Calculated properties

r2SCAN predicts that Sr2CaTi2O7 (space group I4mm) has a hole effective mass (harmonic mean over directions) of 1.363 m_0. GFN1-xTB (tight binding) predicts that InGa5As2N8 (space group P-42m) (remark: without LO-TO splitting) has a highest-frequency Γ mode without LO–TO splitting of 504 1/cm. PBE0@PBE gives MgO2Sn (space group P4mm) (external pressure of 2 GPa) a calculated band-gap energy of 2.55 eV. LDA gives FePtNi6 (space group P4/mmm) (+3.38% shear strain between [100] and [001]) a magnetic moment of 0.81 μB per atom. HSE06 predicts that O2Ti (space group Fd-3m) (external pressure of 1.5 GPa) has a calculated band-gap energy of 4.92 eV. In the lab, O2Ti (anatase, I41/amd) at ambient pressure shows a band gap of 3.3 eV (298 K, stated as direct). PBE predicts that Fe3N4 (space group Fd-3m) has a magnetic moment of 0.41 μB per atom. SevenNet-0 (machine-learned potential) gives La2ScAlO6 (space group R-3) (+1.6% biaxial strain in the (0001) plane) a V/N of 12.6 Å³ per atom. PET-OMAD-S (machine-learned potential) gives NaSn2As2 (space group R-3m) a V/N of 25.5 Å³ per atom. Experimentally, it has a volume of 25.55 Å³/atom (diffraction). HSE06@PBE predicts that cubic vacancy-ordered double perovskite I6Rb2Sn has a calculated band-gap energy of 0.83 eV. EAM (force field) gives Mo4TaTiW2 (space group R-3m) (+0.5% (0001) biaxial strain) a strain-induced change in total energy of 1.044 meV per atom and a mean biaxial stress (tension positive) of 2.079 GPa. PBE+D3(BJ) gives S4Se2V3 (space group P-3m1) (+1% [11-20] uniaxial strain) (remark: doubtful) a density of states within about 0.2 eV of the Fermi energy of 0.646 states/eV per atom. PBE predicts that TlLuO2 (space group R-3m) has an effective mass of electrons of 0.61 m_0.